Computed values

AgLiWO₄ [I4̄], cell parameters taken from NaLiWO₄ / PBE0 / calculated bandgap 4.98 eV
SrCoF₄ [Cmcm] / PBEsol / electronic density of states near the Fermi level (within about 0.4 eV) 0.539 states/eV per atom / spin polarization around the Fermi energy -99.58 % / maximum site-projected spin moment 2.516 μB
ZrTiVS6 [Cm] / HSE06+D3(BJ) (remark: doubtful) / calculated bandgap 0.26 eV
C₃H₂₀N₄S₁₀ [Fmm2] / rVV10 (remark: doubtful) / orientationally averaged effective hole mass (harmonic average) 4.344 m_e
SnSi4O9 [C2], at 3 GPa / r2SCAN+rVV10 (remark: doubtful) / CBM effective mass 1.39 m_e
copper germanium selenide [Cc] / PBEsol / shortest Se–neighbor distance in the first coordination shell 2.371 angstrom / longest Se–X distance (X = first-shell neighbor) 2.506 angstrom
bismuthinite (bismuth sulfide) [Pnma], -3% strain applied along the [001] axis / rev-vdW-DF2 / CBM effective mass 0.55 m_e; vs measured: Bi2S3 (Pnma): electron mass 0.76 m_e (polycrystal, 3.4e+19 carriers per cm³, 295 K)
Ba₃Ag₂Sb₄ [C2/m] / r2SCAN / G_Hill 19.77 GPa / Hill Young's modulus EH 50.36 GPa / ν_VRH 0.274 / longitudinal wave velocity of the polycrystalline aggregate 3.221 km/s / polycrystalline shear wave velocity 1.798 km/s / Debye temperature derived from elastic moduli 184.7 K